MACE-MPA-0 (machine-learned potential) run on TiV2Rh9 (space group P-3m1) finished: formation enthalpy = -0.46 eV per atom
r2SCAN meta-GGA run on SnGe6Si (space group P3m1) finished: formation enthalpy = 0.07 eV per atom
TPSS run on tetragonal LaNiSiN (space group P4/nmm, tetragonal) (remark: doubtful: it includes the strain energy of another functional's geometry) finished: formation enthalpy = -1.11 eV per atom
rSCAN run on Cu3Au-type PtNi3 finished: formation enthalpy = -0.09 eV per atom
DFT (PBEsol) run on monoclinic Na2Ag2ThS4 (space group C2/m, monoclinic) finished: formation enthalpy = -1.11 eV per atom
r2SCAN meta-GGA run on orthorhombic Ga5P3Sb2 (space group Imm2, orthorhombic) finished: formation enthalpy = -0.36 eV per atom
DFT (PBEsol) run on monoclinic Ca2La2AlGa3Si4 (space group Cm, monoclinic) finished: formation enthalpy = -0.58 eV per atom
optB88-vdW run on monoclinic Ca4LaY3Zn4 (space group Cm, monoclinic) (remark: doubtful: it includes the strain energy of another functional's geometry) finished: formation enthalpy = -0.21 eV per atom
MACE-MPA-0 (machine-learned potential) run on tetragonal La3Ga2 (space group I4/mmm, tetragonal) (remark: doubtful: it relaxed to a cell whose proportions differ from the given one's by over 8%) finished: formation enthalpy = -0.46 eV per atom
DFT (PBEsol) run on double perovskite Ba2LuNbO6 finished: formation enthalpy = -3.20 eV per atom
HSE06 hybrid DFT run on Zn5S4Se (space group R3m) finished: formation enthalpy = -0.95 eV per atom
DFT-LDA run on cubic Co3InN (space group Pm-3m, cubic) (remark: doubtful: it includes the strain energy of another functional's geometry) finished: formation enthalpy = -0.23 eV per atom
MS1 run on monoclinic BiAsTe2S (space group P2/m, monoclinic) (remark: doubtful: it includes the strain energy of another functional's geometry) finished: formation enthalpy = -0.09 eV per atom
DFT (PBEsol) run on cubic BeHg3Te4 (space group P-43m, cubic) finished: formation enthalpy = -0.17 eV per atom
HSE06 hybrid DFT run on monoclinic Ti2N2O (space group C2/m, monoclinic) (remark: doubtful: two programs disagree under PBEsol) finished: formation enthalpy = -2.02 eV per atom
r2SCAN+rVV10 run on tetragonal V2Ru3Cu (space group P4/mmm, tetragonal) finished: formation enthalpy = -0.23 eV per atom
HSE06 hybrid DFT run on tetragonal CaMgGa3 (space group I-4m2, tetragonal) (remark: doubtful: it includes the strain energy of another functional's geometry) finished: formation enthalpy = -0.40 eV per atom
DFT (PBEsol) run on hexagonal Ti4ZnInO2 (space group P-6m2, hexagonal) finished: formation enthalpy = -1.41 eV per atom
DFT-LDA run on rhombohedral LuLiSTe (space group R-3m, rhombohedral) finished: formation enthalpy = -1.54 eV per atom
DFT (PBEsol) run on trigonal LaLi2InO4 (space group P-3m1, trigonal) finished: formation enthalpy = -2.13 eV per atom
r2SCAN meta-GGA run on monoclinic Hf2Pt2ZnHg (space group C2/m, monoclinic) finished: formation enthalpy = -0.80 eV per atom
r2SCAN meta-GGA run on MgFeO4 (space group Pnc2) finished: formation enthalpy = -1.49 eV per atom
DFT-LDA run on LuSc2Co3C6 (space group C2) (remark: doubtful: it includes the strain energy of another functional's geometry) finished: formation enthalpy = -0.42 eV per atom
r2SCAN+D3(BJ)-ATM run on triclinic Ru3As10P2 (space group P-1, triclinic) finished: formation enthalpy = -0.29 eV per atom
SevenNet-0 (machine-learned potential) run on rhombohedral Mg3HgS2Se2 (space group R3m, rhombohedral) finished: formation enthalpy = -1.00 eV per atom
MS-B86bl run on orthorhombic La2Pt2Zn (space group Immm, orthorhombic) (remark: doubtful: it includes the strain energy of another functional's geometry) finished: formation enthalpy = -0.95 eV per atom
PET-MAD-S 1.6 (machine-learned potential) run on AgInSn2 (space group P4/mmm) finished: formation enthalpy = 0.11 eV per atom
r2SCAN+SOC run on hexagonal Zr3Ti3Sn2P (space group P-62m, hexagonal) finished: formation enthalpy = -0.83 eV per atom
r2SCAN meta-GGA run on orthorhombic Lu2NiZnSi2 (space group Pmm2, orthorhombic) finished: formation enthalpy = -0.72 eV per atom
DFT-LDA run on orthorhombic GeS2 (space group Fdd2, orthorhombic) (remark: doubtful: it includes the strain energy of another functional's geometry) finished: formation enthalpy = -0.37 eV per atom [measured: GeS2 (P21/c): formation enthalpy = -125 kJ/mol, or -0.431 eV per atom (at 298 K, by fluorine bomb calorimetry)]
HSE06 hybrid DFT run on Ga5N2As3 (space group Imm2) (remark: doubtful: it includes the strain energy of another functional's geometry) finished: formation enthalpy = -0.26 eV per atom
optB86b-vdW run on monoclinic Ag4SiGeS6 (space group Cm, monoclinic) (remark: doubtful: it includes the strain energy of another functional's geometry) finished: formation enthalpy = -0.34 eV per atom